Calculated properties

La2InFeO6 (R-3) was studied in PBEsol (remark: not the ground state), where its elastic modulus C11 equals -5.05 GPa, its elastic modulus C12 equals 404.7 GPa, its elastic modulus C13 equals 95.44 GPa, its elastic modulus C33 equals 227.0 GPa, its elastic modulus C44 equals -626.0 GPa and its highest spin moment of any atom equals 3.880 Bohr magnetons.
Within GFN1-xTB (tight binding), S1 Se1 W1 (#160) (remark: doubtful: it relaxed to a cell whose proportions differ from the given one's by over 8%) is found to have a calculated band gap Eg of 1.43 eV. When S1 Se1 W1 (R3m) is measured, the optical gap is 1.84 eV (film, 1 layer, photoluminescence band centre).
Within r²SCAN, ScAlF6 (Fm-3m) (remark: doubtful) is found to have an effective mass of electrons of 6.72 m₀.
Ge1 Se4 Zn2 (#121) was studied in r²SCAN+D3(BJ)-ATM (remark: doubtful: it includes the strain energy of another functional's geometry), where its ΔEf equals -0.60 eV per atom.
Ge1 O8 Ti1 Zr2 (#82) was studied in HSE06+BSE, where its binding energy E_bind of the lowest momentum-direct exciton equals 0.707 eV, its spectral position of the lowest-energy bright exciton equals 4.465 eV and its refractive index at 589 nm including excitonic effects equals 2.315.
Within MEAM (force field), Pt2Mo-type VNi2 (biaxial ε∥ = -0.8%, (001) plane) (remark: doubtful: it relaxed to a cell whose proportions differ from the given one's by over 8%; without LO-TO splitting) is found to have an ω_max(Γ) of 394 cm⁻¹.
Hf1 Mo2 S8 W1 (#187) was studied in HSE06+D3(BJ), where its calculated band gap Eg equals 0.00 eV.
Within MS1, Al2 As1 Ga1 N2 (#119) is found to have an electronic DOS in a window of about ±0.2 eV centered on the Fermi energy of 0.103 states/eV per atom.
rhombohedral perovskite LaCuO3 (-1.2% [11-20] uniaxial strain) was studied in PBEsol, where its electronic DOS in a window of about ±0.2 eV centered on the Fermi energy equals 0.268 states/eV per atom, its elastic strain energy equals 0.399 meV per atom and its σ_uniaxial (tensile > 0) equals -1.168 GPa.
Nb1 O2 (#205) was studied in r²SCAN (remark: without LO-TO splitting), where its ω_max(Γ) equals 544 cm⁻¹.
Cl4 Cs2 I2 Te1 (#87) was studied in LAK (remark: doubtful: it includes the strain energy of another functional's geometry), where its ΔEf equals -1.42 eV per atom.
Lu1 O4 W1 (#13) was studied in PET-OMAD-S (machine-learned potential) (remark: without LO-TO splitting), where its ω_max(Γ) equals 757 cm⁻¹.
Within r²SCAN, Mo1 N2 W2 Zr1 (#38) is found to have an electronic DOS in a window of about ±0.2 eV centered on the Fermi energy of 0.562 states/eV per atom, a directionally averaged bare plasma frequency of 2.651 eV and a product of resistivity and electron mean free path, averaged over directions of 22.81 10⁻¹⁶ Ω m².
Within HSE06, SrCa2Al2As4 (C2/m) is found to have an effective mass of electrons of 0.32 m₀.
Within r²SCAN, Br4 Cs2 I2 Te1 (#139) is found to have an effective mass of electrons of 0.39 m₀.
Ge1 O5 Sr3 (#215) (at 15 gigapascals) was studied in HSE06, where its a-axis length equals 5.089 angstrom, its mass per unit volume equals 5.234 g cm⁻³, its average nearest-neighbour interatomic distance equals 2.039 angstrom, its smallest first-neighbour distance of oxygen equals 1.715 angstrom, its largest O–ligand distance in the first coordination shell equals 2.692 angstrom and its ΔV/V equals -11.89 %.
Ag6 As1 O8 Sb1 (#195) was studied in mBEEF, where its ΔEf equals -0.76 eV per atom.
Ir1 Rh1 Sn1 Zn1 (#216) was studied in r²SCAN, where its mass per unit volume equals 13.17 g cm⁻³, its average nearest-neighbour interatomic distance equals 2.697 angstrom, its a-axis length equals 6.229 angstrom and its average Sn-site bond length (8 nearest neighbors) equals 2.697 angstrom.
Al1 Cu2 Ga1 (#12) was studied in HSE06, where its minimum optical phonon frequency ω_min at the Γ point (imaginary modes negative) equals 98.04 cm⁻¹.
Within PBEsol+DMFT, Ge2 Hf2 Ni1 Pt1 (#115) is found to have a calculated band gap Eg of 0.25 eV.
Ta2CSn (R-3m) was studied in HSE06, where its calculated band gap Eg equals 0.00 eV.
Within WC, Br2 Cl4 Cs2 Te1 (#139) is found to have an effective mass of electrons of 0.50 m₀.
Ag2ZnSnS4 (I-4) was studied in PET-OMat-S (machine-learned potential), where its ΔEf equals -0.41 eV per atom.
Ga1 In1 Mo2 O8 (#164) was studied in BLYP, where its ΔEf equals -1.98 eV per atom.
ZrAgAl2 (P4/mmm) was studied in SCAN+rVV10, where its electronic DOS in a window of about ±0.2 eV centered on the Fermi energy equals 0.368 states/eV per atom and its mean Fermi velocity ⟨vF⟩ equals 6.108 10⁵ m/s.
Al2 Ga1 Sb3 (#119) (at 1 gigapascals) was studied in GW (G0W0 from r²SCAN), where its calculated smallest direct gap equals 1.554 eV.
Cl3 Cs1 Pb1 (#63) was studied in LDA (remark: doubtful: it relaxed to a cell whose proportions differ from the given one's by over 8%), where its ΔEf equals -1.69 eV per atom.
Al1 Ga2 In1 O6 (#148) was studied in r²SCAN, where its minimum optical phonon frequency ω_min at the Γ point (imaginary modes negative) equals 116.1 cm⁻¹, its isotropic average of the lattice thermal conductivity tensor at 300 K equals 7.504 W/(m·K), its κph(300 K) perpendicular to the c axis equals 7.803 W/(m·K) and its direction-averaged lattice contribution to the thermal conductivity at 300 K with every element isotopically pure equals 7.518 W/(m·K).
Within HSE06+BSE, B1 Nb1 O4 (#82) is found to have a binding energy E_bind of the lowest momentum-direct exciton of 2.134 eV, a spectral position of the lowest-energy bright exciton of 4.554 eV and a refractive index at 589 nm including excitonic effects of 1.759.
chalcopyrite ZnSiN2 (biaxially strained by +2% in the (110) plane, cell otherwise fixed) was studied in HISS, where its calculated smallest direct gap equals 5.508 eV, its elastic strain energy equals 13.68 meV per atom and its mean in-plane stress σ∥ (positive = tensile) equals 10.43 GPa.
Within HSEsol+SOC, Cr3Si-type Ti3Pt (biaxial ε∥ = +1%, (111) plane) is found to have a calculated band gap Eg of 0.00 eV. When unstrained Ti3Pt (A15, Pm-3n) is measured, the band gap is 0 eV (a metal, no gap).
Ag1 Al1 S2 (#166) (biaxially strained by +2% in the (0001) plane, cell otherwise fixed) was studied in DD-RSH-CAM, where its calculated smallest direct gap equals 3.442 eV. In experiments on unstrained Ag1 Al1 S2 (chalcopyrite, I-42d), the band gap is 3.13 eV.